First-principles data

* Ta (Im3̄m, No. 229), biaxially strained by +1.5% in the (001) plane: PBEsol cell volume per atom 17.9 Å3/atom; vs experimental value: unstrained Ta (Im-3m): volume 18.01 Å³/atom (diffraction)
* MoO₄W (P6̄m2, No. 187): LDA cell volume per atom 10.8 Å3/atom
* SrCdOTe (Cmcm): SevenNet-l3i5 (machine-learned potential) cell volume per atom 24.6 Å3/atom
* cubic K2SiF6 (Fm-3m), +1.6% uniaxial strain along [001]: PBE+D3 cell volume per atom 15.1 Å3/atom; vs experimental value: unstrained K2SiF6 (Fm-3m): volume 14.47 Å³/atom (diffraction)
* orthorhombic perovskite KNbO₃, biaxially strained by -1.5% in the (100) plane: PET-OMat-S (machine-learned potential) cell volume per atom 13.4 Å3/atom; vs experimental value: unstrained KNbO3 (Amm2): volume 12.94 Å³/atom (diffraction)
* LiFe6SnGe3 (R3m): PBEsol cell volume per atom 13.0 Å3/atom
* GdHgMgPt (F4̄3m, No. 216): PBE cell volume per atom 21.4 Å3/atom
* Mg₃O₇Ti₂ (Cmc2₁, No. 36): PBEsol cell volume per atom 10.0 Å3/atom
* Ni2In-type GeMnNi, biaxially strained by -2% in the (0001) plane: SevenNet-l3i5 (machine-learned potential) cell volume per atom 12.3 Å3/atom
* orthorhombic tridymite (O₂Si) (C222₁, No. 20), -0.8% strain applied along the [100] axis: r2SCAN cell volume per atom 14.7 Å3/atom; vs experimental value: unstrained O2Si (C2221): volume 15.08 Å³/atom (diffraction)
* IrPt₇ (Cmmm, No. 65), biaxially strained by -0.5% in the (001) plane: PBEsol cell volume per atom 14.9 Å3/atom
* rutile MnF2 (P42/mnm), +1.2% biaxial strain in the (001) plane: PBEsol (remark: not the ground state) cell volume per atom 13.4 Å3/atom; vs experimental value: unstrained MnF2 (P42/mnm): volume 13.11 Å³/atom (diffraction)
* NiAl2In (P2/m), +1.2% biaxial strain in the (001) plane: PBE cell volume per atom 17.2 Å3/atom
* GeSi₃ (P3m1, No. 156): PET-MAD-S 1.6 (machine-learned potential) cell volume per atom 20.8 Å3/atom
* MgO₂Zn (P3m1, No. 156), at a pressure of 3 GPa: rigid-ion Morse (force field) cell volume per atom 11.6 Å3/atom
* Gd5Ru3Zn2 (I213): PBE+U cell volume per atom 22.7 Å3/atom